Compound  Symmetry  Case  Theory  Result  observed
C5FeO5  C2/c, no. 15  +2% equibiaxial strain in (001), other strain components zero  vdW-DF-cx  calculated direct band gap 3.708 eV  -
NaTaO3  Cmmm  -  PET-OMat-S (machine-learned potential)  average volume per atom 13 Å^3/atom  NaTaO3 (Pnma): volume 11.74 Å³/atom (diffraction)